First-principles data

## TlPF6 [No. 166], substitutional Pb on the Tl site, at a (0001) biaxial strain of -1% (ordered structure's axes), site fraction 1/4
PBEsol results
unit-cell edge length c: 15.34 angstrom
⟨dNN⟩ (dopant site, 12-fold coordination): 3.127 angstrom
relative change in volume per atom: 2.959 %

## PtNiSi2 [No. 99], (110) face, 9.2 Å thin film
PET-MAD-S 1.6 (machine-learned potential) results
surface formation energy: 0.78 J m-2

## CdTeMoO6 [No. 113], 2D sheet, 1L
HSE06@PBE results
electron affinity χ: 4.22 eV

## InScO3 [No. 12], (100) face, 5.7 Å thin film
PBEsol results
ionization energy: 6.15 eV

## SiC [No. 160]
PBEsol results
a-axis lattice constant: 3.081 angstrom
unit-cell edge length c: 31.04 angstrom
density ρ: 3.130 g cm⁻³
mean distance to the closest neighbouring atom: 1.818 angstrom
smallest interatomic separation: 1.605 angstrom
experiment: SiC (phase not stated): density = 3.22 g/cm³ (true density)

## SnGeSb4Te8, substitutional Pb on the Sb site (site 3 of 4) in a sheet, doped with 12.5% lead
LDA results
remark: doubtful
electron work function: 4.84 eV

## MgZnO2 [No. 8], substitutional Cu on the Mg site (site 4 of 4), 1 out of 8
HSE06 results
remark: doubtful
calculated largest eigenvalue gap in the neighborhood of the Fermi level: 2.895 eV
experiment: Mg0.5Zn0.5O (alloy): band gap = 4.5 eV (film)

## Ge2PBr, sheet
LDA results
electron affinity χ: 4.63 eV

## 2H-WTe2
GLLB-SC results
calculated E_gap: 1.15 eV
experiment: WTe2 (1T' monolayer, Pmn21): band gap = 0.06 eV (monolayer, film, ARPES)

## MnBi [No. 194]
PBEsol results
N(E) within ~0.2 eV of EF: 0.471 states/eV per atom
average Fermi velocity: 5.751 10⁵ m/s
spin polarization near the Fermi level: 4.99 %
highest spin magnetic moment among all atomic sites: 3.492 μB
experiment: ordered moment = 4.18 μB (for Mn, 10 K, neutron powder diffraction)

## ZnSnAs2 [No. 156], (11-20) face, 4.2 Å thin film
PBE results
calculated E_gap: 1.33 eV
experiment: bulk ZnSnAs2 (sphalerite): band gap = 0.7 eV (298 K, approximate, high-temperature form)

## Hf3Si2 [No. 127], (100) face, 7.0 Å thin film
r2SCAN results
calculated E_gap: 0.00 eV

## Ba2HfZrO6 [No. 123]
PW91 results
bulk elastic modulus: 154 GPa

## In2GaAlSe6 [No. 146]
PBE results
remark: doubtful
N(E) within ~0.4 eV of EF: 0.024 states/eV per atom

## Zr4C3N [No. 221], neutral antisite C on the N sublattice, 32 atoms/cell
PBEsol results
average outward displacement of the defect's nearest neighbors: -0.003 angstrom
largest displacement of a host atom: 0.008 angstrom

## GaAlP2 [P-4m2], neutral Ga interstitial, 32-atom cell, from the pure elements
LDA results
remark: doubtful: it includes the strain energy of another functional's geometry
defect formation enthalpy ΔHf: 3.28 eV